Simulation summary

| Crystal | Space group | Case | Theory | Remark | Theoretical band gap Eg [eV] | expt. |
|---|---|---|---|---|---|---|
| Pt₃Ag₇ | #25 | (110)-oriented surface, 4.6 Å thick film | HSE12s | - | 0.00 | - |
| LaNiPt₃Ga₆ | #187 | - | DFT-HSE06 | - | 0.00 | - |
| Te₄O₄Se₃S | #8 | - | HSE06+D3 | - | 2.16 | - |
| Ca₂CoNaN | #123 | - | DFT-HSE06 | - | 0.00 | - |
| KAuTe₂ | #127 | (100)-oriented surface, 12.1 Å thick film | DFT-HSE06 | - | 1.42 | - |
| Ca₄AlSn₃ | #140 | (101)-oriented surface, 10.6 Å thick film | DFT-PBEsol | doubtful: the gap is so narrow that the bands may be crossed or inverted | 0.09 | - |
| ordered Mg₀.₄Zn₀.₆Se₀.₄Te₀.₆ | #160 | - | r²SCAN+D3(BJ)-ATM | - | 1.17 | - |
| Rb2TaF2Br4 | C2/m | - | HSE03+SOC | - | 0.00 | - |
| Y2Sc2Ge2N | I4/mmm | - | DFT-r2SCAN | - | 0.00 | - |
| CrPt₅ | - | slab model of the (010) surface, ≈12 Å thick, Pt → Ir substitution at the outermost Pt sites | DFT (LDA) | - | 0.00 | - |
| Ca₃Mg₂Zn₂ | - | slab model of the (100) surface, thickness t ≈ 11 Å (ordered-cell indices), In substitution at the outermost Mg sites | HISS | - | 0.00 | - |
| SrIn₂P₂ | #166 | (112̄0)-oriented surface, 4.1 Å thick film | DFT-HSE06 | - | 1.67 | - |
| Ta₂Ge | #62 | (100)-oriented surface, 10.2 Å thick film | HSEsol | - | 0.00 | bulk Ta2Ge (phase not stated): band gap = 0 eV (a metal, no gap) |
| Nb₄VGa₃ | #140 | (101)-oriented surface, 8.9 Å thick film | DFT-HSE06 | - | 0.00 | - |
| ordered In₀.₅Ga₂.₅Sb₁.₅As₀.₅Bi | #25 | - | DFT-r2SCAN | - | 0.00 | - |
| TaCo₄Al₃ | #139 | - | PBEsol+SOC | - | 0.00 | - |
| AlTe | C2/m | - | HSE06+D3(BJ) | - | 1.27 | - |
| MgCrF6 | P312 | (11-20) surface, 12.0 Å film | DFT-HSE06 | - | 0.15 | - |
| ordered GaTe₀.₅Se₀.₅ | #186 | nanosheet, 3-layer slab | HSE06+D3 | - | 1.42 | GaTe0.5Se0.5 (alloy, monoclinic, C2/m): band gap = 1.8 eV (nanostructure, photoluminescence) |
| Au2Zn3 | P-3m1 | - | DFT-r2SCAN | - | 0.00 | - |
| Ag₂CdI₄ | #121 | (101)-oriented surface, 17.0 Å thick film | HISS | - | 3.60 | - |
| La₂AgSi | #11 | (010)-oriented surface, 4.4 Å thick film | DFT-PBEsol | - | 0.00 | - |
| Ag₅F₆ | #12 | (010)-oriented surface, 9.7 Å thick film | HISS | - | 0.00 | - |
| CoPtAl₆ | #8 | - | PBEsol+DMFT | - | 0.00 | - |
| AuCoS₂ | #166 | (112̄0)-oriented surface, 10.0 Å thick film | DFT-HSE06 | - | 1.25 | - |
| Ca₃PdGa₃Ge₂ | #189 | (101̄0)-oriented surface, 6.0 Å thick film | HISS | - | 0.00 | - |
| Nb₄MoGe₃ | #140 | (101)-oriented surface, 11.3 Å thick film | DFT-HSE06 | - | 0.00 | - |
| Cs2BeO2 | C2/m | - | DFT-r2SCAN | - | 2.96 | - |
| Zr4Sb2AsP | P-3m1 | (11-20) surface, 5.7 Å film | DFT-r2SCAN | - | 0.00 | - |
| ordered Ba₀.₂₅Sr₀.₇₅Si₂ | #164 | - | DFT-r2SCAN | - | 0.00 | - |
| LaRhP | #194 | - | DFT-HSE06 | - | 0.00 | LaRhP (I41md): band gap = 0 eV (a metal, no gap) |
| In₂SSeTe | #8 | nanosheet, thickness 1 layer | DFT (LDA) | - | 0.00 | - |